Calculated properties

formula, space group, case, functional, result, observed
Ba2BiGaO6, Fm-3m, -, r2SCAN, B_0 137 GPa, -
Y3Gd4LaO8Te2F4, Amm2, -, HSE06, theoretical E_gap 2.13 eV, -
Mg5Bi4Y15AsSe15, Pmm2, -, r²SCAN+rVV10, mean atomic volume 24.7 Å3/atom, -
NiCo2Fe, Fm-3m, -, r2SCAN, mean atomic volume 11.1 Å3/atom, -
Ga13O6Se9, C2, -, r2SCAN, mean atomic volume 20.3 Å3/atom, -
ZnIn3SnP5, C222, -, r2SCAN, ΔE_f -0.33 eV atom⁻¹, -
ZrTiO4, I41/amd, -, r²SCAN+U, theoretical E_gap 4.02 eV, "ZrTiO4 (alloy, Pbcn): band gap = 3.65 eV (diffuse reflectance at room temperature)"
Pd2Si, P-62m, -, G0W0@r²SCAN, excited-electron lifetime at 2 eV from one-shot GW 18.4 fs; G0W0 electron inelastic mean free path at 2 eV 11.0 nm; G0W0 electron inelastic mean free path at 5 eV 2.3 nm; hot-hole lifetime at 2 eV (G0W0) 16.9 fs; inelastic mean free path (IMFP) of 2 eV holes from G₀W₀ 2.1 nm, -
ordered Ge0.75Si0.25O2, P-4, -, r2SCAN, mean atomic volume 15.6 Å3/atom, -
Re2TlKO8 (21-1) surface, P-1, -, r2SCAN, surface energy 0.18 J m⁻², -
scheelite-type RbTcO4, I41/a, -, r2SCAN, theoretical E_gap 3.88 eV, -
AuCu8Ag3O6 (20-1) surface, C2/m, -, r²SCAN+U, surface energy 0.51 J m⁻², -
nitrogen trifluoride, P213, -, HSE06+D3, theoretical smallest valence-to-conduction band separation at the same k-point 9.46 eV; density ρ 1.75 g/cm³; signed distance to the hull of all other phases (positive above) -475 meV/atom, -
CsReO4, Pnma, -, PBE0, theoretical smallest valence-to-conduction band separation at the same k-point 7.11 eV; density ρ 4.62 g/cm³; signed distance to the hull of all other phases (positive above) 8 meV/atom, density = 4.99 g/cm³ (orthorhombic H0_4)
4H-aluminum nitride, -, -, r²SCAN+rVV10, density ρ 3.28 g/cm³; signed distance to the hull of all other phases (positive above) 13 meV/atom; E_coh 5.93 eV atom⁻¹, "AlN (hexagonal, P63mc): density = 3.255 g/cm³ (298 K); AlN (wurtzite, P63mc): cohesive energy = 5.83 eV per atom"
SnGa2BeAs4, I-4, carriers: electrons, "PBEsol, with HSE06's band energies", magnitude of the Seebeck coefficient at an electron concentration of 10¹⁸ cm⁻³ in that model 280 μV K⁻¹; electron density-of-states effective mass (HSE06) 0.26 m_e, -
strontium orthotellurate, P21/c, temperature: 300, Boltzmann equation in r²SCAN, direction-averaged lattice contribution to the thermal conductivity at 300 K from Boltzmann transport theory at the r2SCAN level 2.10 W/mK; r2SCAN BTE phonon thermal conductivity κ_ph in the direction of poorest heat conduction at 300 K 1.94 W/mK; κ_L anisotropy (max/min) at 300 K from the r²SCAN phonon BTE 1.21; mean relative phonon linewidth at 300 K (r2SCAN) 3.2 %; relative coherence contribution to the lattice thermal conductivity at 300 K (r2SCAN) 18 %, -
Sn3Li3Ge2, P63/mcm, -, r2SCAN, ΔE_f -0.04 eV atom⁻¹, -
V2B2N2(BF4)F3, P-6c2, temperature: 300, Boltzmann equation in r²SCAN+U+rVV10, mean relative phonon linewidth at 300 K (dispersion-corrected r2SCAN+U) 7.0 %, -
ZnCdHg, Ama2, -, r²SCAN+rVV10, theoretical E_gap 0.00 eV, -
SnMgLi2Te4, Pm, -, r²SCAN+rVV10, mean atomic volume 30.1 Å3/atom, -
Cr3N, P6322, -, PBEsol, theoretical E_gap 0.00 eV, -
TaRh2GaGe4, P-4n2, -, PBEsol, B_0 153 GPa, -
ZnRbBrCl2, Pnma, -, r2SCAN, shear modulus G 6 GPa; Young's modulus of elasticity 15 GPa, -